As measured, B6As (R-3m) has a smallest direct gap of 3.46 eV (film, room-temperature spectroscopic ellipsometry).
Q: What does HSE06 give for the (0001) surface of B6As (space group R-3m) (7.9 Å film)?
A: The calculated lowest direct bandgap is 2.240 eV.

Task: estimate the HSE06@PBE result for hafnium orthosilicate (110) (space group F-43m) (8.7 Å film).
Answer: calculated lowest direct bandgap 2.469 eV

Task: estimate the GGA-PBEsol result for Cd3Se2Te (11-20) (space group P3m1) (8.8 Å film).
Answer: calculated lowest direct bandgap 1.293 eV

Task: estimate the r²SCAN result for Sc2AlIn3N6 (space group C2/m).
Answer: calculated lowest direct bandgap 3.168 eV

As measured, bulk MgTe (F-43m) has a band gap of 3.5 eV (quoted in the Experimental column of Table 1).
Task: estimate the HSEsol result for B8 magnesium telluride (10-10) (7.3 Å film).
Answer: calculated lowest direct bandgap 2.559 eV

Q: What does HSE06 give for Si2GeSn (space group R3m)?
A: The calculated lowest direct bandgap is 0.505 eV.

Task: estimate the GGA-PBE result for a slab cut parallel to the (110) plane of indium(III) antimonide (about 9 Å thick, with P for the outermost Sb).
Answer: calculated lowest direct bandgap 0.577 eV

Q: What does HSE06+D3(BJ) give for RbKH2 (space group R-3m)?
A: The calculated lowest direct bandgap is 4.158 eV.

Task: estimate the PBE0@PBE result for tungsten telluride (space group R3m).
Answer: calculated lowest direct bandgap 2.149 eV

Q: What does LDA give for Zn2SSe (11-20) (space group P3m1) (9.9 Å film)?
A: The calculated lowest direct bandgap is 2.217 eV.

Q: What does LDA give for a sheet of Sn2SSe3 (space group Cm) (2 layers)?
A: The calculated lowest direct bandgap is 0.743 eV.

In experiments on GaAs (F-43m), the band gap is 1.42 eV (300 K, bulk).
Q: What does MS2 give for ZB gallium(III) arsenide?
A: The calculated lowest direct bandgap is 0.832 eV.

Experimentally, bulk ScNbO4 (monoclinic wolframite-type, P2/c) has a band gap of 4.8 eV (powder, UV-vis diffuse reflectance).
Q: What does GGA-PBE give for scandium orthoniobate (001) (space group I4_1/a) (8.0 Å film)?
A: The calculated lowest direct bandgap is 3.437 eV.

When bulk SiC (cubic, F-43m) is measured, the smallest direct gap is 6.0 eV (300 K).
Task: estimate the r²SCAN result for 3C-carborundum (110) (13.9 Å film, hydrogen-capped).
Answer: calculated lowest direct bandgap 2.124 eV

In experiments on InSe (P63/mmc), the band gap is 1.34 eV (as the energy of the lowest free exciton, at 17 K, by optical absorption, on a single crystal).
Q: What does HSE06@PBE give for a 2D sheet of β-indium(II) selenide (1 layer)?
A: The calculated lowest direct bandgap is 2.376 eV.

Measurements on bulk Ge2SSe (alloy, Pnma) find a smallest direct gap of 1.38 eV (polarised absorption and photoreflectance).
Q: What does PW91 give for a 2D sheet of Ge2SSe (space group P2_1/m) (1 layer)?
A: The calculated lowest direct bandgap is 1.385 eV.

As measured, WSSe (alloy, P63/mmc) has an optical gap of 1.77 eV (1 layer, micro-photoluminescence peak).
Q: What does LDA give for a 2D sheet of WSSe (space group C2/m) (1 layer)?
A: The calculated lowest direct bandgap is 1.664 eV.

Task: estimate the PBE+D3(BJ) result for a 2D sheet of ZrSnS4 (space group C2/m) (1 layer).
Answer: calculated lowest direct bandgap 0.921 eV

Task: estimate the HSE06 result for germanium carbide (space group P6_3/mmc).
Answer: calculated lowest direct bandgap 1.123 eV

As measured, bulk AlN (hexagonal, P63mc) has a band gap of 6.0 eV.
Q: What does HSE06 give for wurtzite aluminium nitride (11-20) (9.3 Å film)?
A: The calculated lowest direct bandgap is 4.229 eV.

As measured, bulk PbS (rocksalt, Fm-3m) has a smallest direct gap of 0.41 eV (300 K).
Task: estimate the AM05 result for rock-salt lead sulphide (001) (6.0 Å film).
Answer: calculated lowest direct bandgap 1.568 eV

Task: estimate the HSE06 result for a 2D sheet of HfSnS2Se2 (space group Pm) (2 layers) (remark: doubtful: the step to a band edge, which was taken from another method's bands, may not hold here).
Answer: calculated lowest direct bandgap 1.093 eV

Task: estimate the LDA result for La3LuO6 (010) (space group Cm) (3.8 Å film).
Answer: calculated lowest direct bandgap 2.900 eV

In the lab, bulk Ga2O3 (β, monoclinic, C2/m) shows a smallest direct gap of 4.76 eV.
Task: estimate the PBE+D3(BJ) result for β-gallia (100) (space group C2/m) (18.2 Å film).
Answer: calculated lowest direct bandgap 1.949 eV